[HSE03+SOC] MgSc2Ir [No. 123]: electronic density of states near the Fermi level (within about 0.2 eV) = 0.427 states/eV per atom
[PBEsol0+SOC] Pb2Hg2Zn3Te7 [No. 160], cell parameters taken from Cd2Hg2Zn3Te7: computed band-gap energy = 1.34 eV
[r2SCAN+D3(BJ)] ordered GeBiTe0.5Se2.5 [No. 8]: directional harmonic mean hole mass ⟨1/m_h*⟩⁻¹ = 0.421 m0, highest Γ-point phonon frequency of the simulation cell = 317.6 cm^-1, mixing energy relative to GeBiTe3 and GeBiSe3 in the P-31m structure = 3.339 meV per atom
[DFT-PBEsol] ZnZr [No. 129]: atomic volume = 18.0 Å3/atom [experiment: ZnZr (Pm-3m): volume = 18.56 Å³/atom (diffraction)]
[DFT-r2SCAN] AgCuIn2Te4 [No. 82]: computed band-gap energy = 0.44 eV
[r2SCAN-L] ordered In0.75Ga0.25As0.5Sb0.5 [No. 12]: atomic volume = 24.8 Å3/atom
[TASK] ordered Ge0.3Si0.7 [No. 44], uniaxially strained by +1% along [010]: computed band-gap energy = 0.81 eV [experiment: Ge0.3Si0.7 (alloy, amorphous): optical gap = 1.5 eV (film, hydrogenated amorphous alloy)]
[DFT-HSE06] Sr2Bi2O7 [No. 74], uniaxially strained by -0.8% along [001]: a = 7.783 Å, b-axis lattice constant = 10.81 Å, c = 7.808 Å, ρ_calc = 7.130 g/cm³, ⟨d_NN⟩ = 2.136 Å, distance from oxygen to the closest atom in its first coordination shell = 2.030 Å
[EV93] ordered LiInS0.5Te1.5 [No. 5]: average ε_∞ = 6.044, mean long-wavelength refractive index = 2.458
[DFT-r2SCAN] ordered Ta0.5Nb0.5VN2 [No. 25]: formation energy = -1.31 eV atom⁻¹
[MS0] InAl2PSb2 [No. 8]: atomic volume = 28.1 Å3/atom
[Vashishta (force field)] silicon(IV) oxide (SiO2) [No. 182], uniaxially strained by +0.8% along [0001]: energy difference ΔE with respect to the unstrained lattice = 0.213 meV per atom, uniaxial tensile stress (negative in compression) = 0.602 GPa
[BLYP] ZrAgAl [No. 187], uniaxially strained by -1.5% along [0001]: computed band-gap energy = 0.00 eV
[DFT-r2SCAN] PdNiCuSi [No. 119], cell parameters taken from PdNiCuGa: electronic density of states near the Fermi level (within about 0.2 eV) = 0.516 states/eV per atom, average band velocity magnitude at E_F = 5.563 10⁵ m/s, maximum site-projected spin moment = 0.000 μ_B, free-carrier plasma energy averaged over all directions = 6.785 eV, ab-plane unscreened plasma frequency = 5.989 eV, Drude ħω_p (c-axis component) = 8.147 eV
[DFT-HSE06] SnO [P213]: computed band-gap energy = 2.89 eV [experiment: SnO (P4/nmm): band gap = 0.7 eV]
[DFT-PBEsol] GaAl2BSb4 [No. 160]: stiffness matrix element C33 = 128.0 GPa, stiffness matrix element C44 = 29.17 GPa, isotropic Poisson ratio (VRH) = 0.268, H_V (empirical estimate) = 4.909 GPa, polycrystalline longitudinal sound velocity = 4.560 km s⁻¹, transverse wave speed c_T in a polycrystalline solid = 2.567 km s⁻¹
[DFT-r2SCAN] CdTl4Sb4Se [No. 160]: atomic volume = 35.9 Å3/atom
[DFT-PBEsol] La3Y3Zn3AlSn2 [No. 44]: computed band-gap energy = 0.00 eV
[DFT-r2SCAN] Mn8B3C [No. 89]: atomic volume = 8.5 Å3/atom
[DFT-r2SCAN] Cd2SPo [I-42d]: electron effective mass = 0.05 m0
[DFT-PBEsol] HgCd2Zn3Te6 [No. 156]: atomic volume = 31.0 Å3/atom
[MACE-MPA-0 (machine-learned potential)] PdAl2 [P-62m]: bulk elastic modulus = 123 GPa
[DFT-r2SCAN] TaNb2Hg6In3 [No. 65] (remark: without LO-TO splitting): ω_max(Γ) = 217 cm^-1
[DFT (LDA)] GeTe2 [P-3m1]: lowest optical phonon frequency at Γ (imaginary shown as negative) = 111.5 cm^-1
[DFT-PBEsol] Nb2CrCN2 [No. 6]: electronic density of states near the Fermi level (within about 0.4 eV) = 0.373 states/eV per atom, highest Γ-point phonon frequency of the simulation cell = 711.5 cm^-1
[r2SCAN+D3(BJ)] ZrTi2O6 [No. 8]: computed band-gap energy = 3.45 eV
[DFT (LDA)] ordered CuIn0.5Ga0.5Se2 [No. 121]: atomic volume = 22.3 Å3/atom
[r2SCAN+rVV10] Pt2Mo-type MoNi2: formation energy = -0.05 eV atom⁻¹
[LDA+SOC] CsCl-type iron monoaluminide: computed band-gap energy = 0.00 eV [experiment: band gap = 0 eV (metallic, no gap)]
[r2SCAN+SOC] Pd4Pt4Ag [No. 139]: electronic density of states near the Fermi level (within about 0.4 eV) = 1.253 states/eV per atom
[evGW0@r2SCAN] ScZnRhO4 [No. 74], +1.5% (100) biaxial strain, out-of-plane dimension fixed: computed E_g (direct) = 2.379 eV
[MS1] CaRuIrSi2 [I-4m2]: electronic density of states near the Fermi level (within about 0.2 eV) = 0.480 states/eV per atom